We ran r²SCANh on CsPt2Se3 [R-3m] and found that its calculated bandgap energy is 1.7 eV.
We ran DSH on rock-salt TlBr [Fm-3m] and found that its calculated bandgap energy is 3.5 eV. Experimentally, TlBr (Pm-3m) has a band gap of 2.7 eV.
When Hf3TaNb2Au2 [I4mm] is calculated with r2SCAN meta-GGA, the V/N is 19 Å³ per atom.
We ran HISS+SOC on Zr2InAl [I-4m2] and found that its calculated bandgap energy is 0.0 eV.
We ran r²SCAN+D4 on InGa2Sb3 [C2/m] and found that its V/N is 31 Å³ per atom.
When LaScPt2Zn [I-4m2] (-3% biaxial strain in the (001) plane) is calculated with HSEsol, the V/N is 20 Å³ per atom.
We ran MACE-MPA-0 (machine-learned potential) on In4As3Bi [P-43m] and found that its heat of formation is -0.1 eV per atom.
We ran rigid-ion Morse (force field) on Ruddlesden-Popper Ba2SnO4 [I4/mmm] (-1.6% biaxial strain in the (001) plane) and found that its E(ε) − E(0) is 5.980 meV atom⁻¹ and its avg. in-plane stress (+ = tension) is -3.797 GPa.
We ran r²SCAN+SOC on scheelite-type BaMoO4 [I41/a] and found that its V/N is 17 Å³ per atom. When it is measured, the volume is 16.67 Å³/atom (298 K, diffraction).
We ran PET-OMat-S (machine-learned potential) on Cd3Se2Te [P3m1] and found that its V/N is 32 Å³ per atom.
When GeSi3 [P3m1] is calculated with GGA-PBEsol, the calculated minimum vertical band gap is 0.653 eV.
When Sr3MgIn2 [P4/mmm] is calculated with DFT-LDA, the calculated bandgap energy is 0.0 eV.
When Ag2GeS2Te [Cmc21] is calculated with HISS, the calculated minimum vertical band gap is 1.975 eV.
When TiNbSiC [P63mc] is calculated with r2SCAN meta-GGA, the phonon-induced electrical resistivity parallel to the basal plane at room temperature is 16.06 μΩ-cm, the c-axis ρ_e-ph at room temperature is 30.99 μΩ-cm, the λ_ep is 0.405 and the electron mean free path (EMFP) at room temperature is 7.410 nm.
When HfAuIn [F-43m] is calculated with HSE06 hybrid DFT, the lattice parameter a is 6.434 Å, the volumetric mass density is 12.23 g/cm^3, the nearest-neighbor distance averaged over all atoms is 2.786 Å and the mean In–neighbor distance (4 nearest neighbors) is 2.786 Å.
We ran PET-OMat-S (machine-learned potential) on YZrPt4Al2 [P-6m2] and found that its Voigt–Reuss–Hill shear modulus is 53.76 GPa, its Young's modulus (Voigt–Reuss–Hill average) is 143.5 GPa, its second-order elastic constant C11 is 228.1 GPa, its second-order elastic constant C12 is 131.2 GPa, its second-order elastic constant C13 is 90.44 GPa and its second-order elastic constant C33 is 228.4 GPa.